compound	symmetry	system	experiment	functional	remark	result
LiBaAlSb2	I-4m2	-	-	PBEsol	-	lowest zone-centre optic mode frequency (negative when imaginary) 67.25 cm-1
Y6In2GaP3	C2/m	-	-	PBEsol	-	lowest zone-centre optic mode frequency (negative when imaginary) 50.82 cm-1
Y2In	P6_3/mmc	-	-	HSE06	-	lowest zone-centre optic mode frequency (negative when imaginary) 66.55 cm-1
Mg3N2	P63/mmc	-	Mg3N2 (Ia-3): refractive index 2.3 (film, at 886 nm, spectroscopic ellipsometry)	PBEsol	-	lowest zone-centre optic mode frequency (negative when imaginary) 137.1 cm-1; orientationally averaged electronic relative permittivity εr,∞ 5.638; orientationally averaged refractive index in the long-wavelength limit 2.374
AlPS2Se2	C2	-	-	r2SCAN+D3(BJ)	-	lowest zone-centre optic mode frequency (negative when imaginary) 68.62 cm-1; orientationally averaged electronic relative permittivity εr,∞ 5.452; orientationally averaged refractive index in the long-wavelength limit 2.335
Rb2SeO2F4	I4/mmm	-	-	HSE06	-	lowest zone-centre optic mode frequency (negative when imaginary) 35.36 cm-1
ScCa2BiO6	R3	-	-	r²SCAN	-	lowest zone-centre optic mode frequency (negative when imaginary) 169.8 cm-1; orientationally averaged electronic relative permittivity εr,∞ 4.399; orientationally averaged refractive index in the long-wavelength limit 2.097; double refraction (ne − no) -0.028
InP	-	(110)-plane biaxial strain: +2%	-	Vashishta (force field)	-	lowest zone-centre optic mode frequency (negative when imaginary) 297.1 cm-1
ordered In1.5Al0.5S3	Cm	under 6 GPa	-	rVV10	-	lowest zone-centre optic mode frequency (negative when imaginary) -54.31 cm-1
CrB-type YSi	Cmcm	-0.8% uniaxial strain along [100]	-	HSE06	-	lowest zone-centre optic mode frequency (negative when imaginary) 156.6 cm-1
Si4GeC3	P-43m	(001)-plane biaxial strain: +1.6%, cell clamped out of plane	-	optB88-vdW	-	lowest zone-centre optic mode frequency (negative when imaginary) 216.5 cm-1
SeOCl2	P2_1/m	-	-	LDA	doubtful: it relaxed to a cell whose proportions differ from the given one's by over 8%	lowest zone-centre optic mode frequency (negative when imaginary) 42.71 cm-1